Simulation summary

orthorhombic Al$_3$Cu$_7$Ag$_2$ (Imm2), neutral Al vacancy ($\mathrm{V_{Al}}$) (next to 2 Ag and 10 Cu), 36-atom cell by DFT-PBEsol -> mean density of states in a window of roughly ±0.4 eV centred on E$_F$ 0.302 states/eV per atom
hexagonal AlZr$_5$Sb$_3$ (P6$_3$/mcm), substitutional Hg on the Al site ($\mathrm{Hg_{Al}}$), 1 in 4 by DFT-HSE06 -> substitution energy 0.54 eV
monoclinic AgAu$_4$ (C2/m) by rMS-RPBEl (remark: doubtful: it includes the strain energy of another functional's geometry) -> E$_{form}$ -0.04 eV/atom
monoclinic SnPb$_4$Se$_2$Te$_3$(0 1 0) surface (Cm), 8.9 Å film by DFT-HSE06 -> EA 3.56 eV
tetragonal SnGeSi$_4$(1 0 0) surface (I$\bar{4}$m2), 6.0 Å film, hydrogen-capped by optPBE-vdW -> ionization potential (IP) 4.75 eV
Au5Zn2 (C2/c) by DFT-PBEsol -> elastic Debye temperature θ$_D$ 150.8 K
orthorhombic NiSi(0 1 0) surface (Pmmn), 9.8 Å film by DFT-r2SCAN -> E$_{vac}$ − E$_F$ 4.98 eV [lab value: NiSi (Pnma): work function = 4.7 eV]
monoclinic Mg$_5$SrTe$_2$Se$_4$ (C2) by evGW0@r2SCAN -> calculated energy gap 2.69 eV
monoclinic Rh$_2$SrAs$_2$ (P2$_1$/c) by MACE-MPA-0 (machine-learned potential) -> E$_{form}$ -0.79 eV/atom
monoclinic AlSc$_2$Y$_3$N$_6$ (C2/m) by DFT-PBEsol (remark: doubtful: the gap is so narrow that the bands may be crossed or inverted) -> calculated energy gap 0.12 eV
cubic Hg$_3$MnSe$_4$ (P$\bar{4}$3m), substitutional Fe on the Mn site ($\mathrm{Fe_{Mn}}$), 1 in 4 by DFT-PBEsol -> mean density of states in a window of roughly ±0.4 eV centred on E$_F$ 0.190 states/eV per atom, spin polarisation in the vicinity of the Fermi level -26.44 %, total spin moment per cell 18.73 μ_B, largest atomic spin magnetic moment 4.124 μ_B
tetragonal AlCo$_2$Ti (P4/mmm), substitutional Nb on the Ti site ($\mathrm{Nb_{Ti}}$), 1 in 8 by DFT-PBEsol -> substitution energy 1.06 eV
orthorhombic NiB (Pnma) by DFT-r2SCAN -> E$_{form}$ -0.24 eV/atom [lab value: NiB (Cmcm): formation enthalpy = -46 kJ/mol (quoted from thermochemical reference data)]
orthorhombic Mo$_3$Hf (Immm) by PET-MAD-S 1.6 (machine-learned potential) -> bulk modulus B 179 GPa
monoclinic AgBaSbSe$_3$(0 1 0) surface (P2$_1$/m), 6.3 Å film by DFT-r2SCAN -> EA 3.61 eV
monoclinic PbCaBa$_2$Se$_4$ (P2/m) by DFT-HSE06 (remark: doubtful) -> harmonic mean of the directional hole effective masses 0.583 mₑ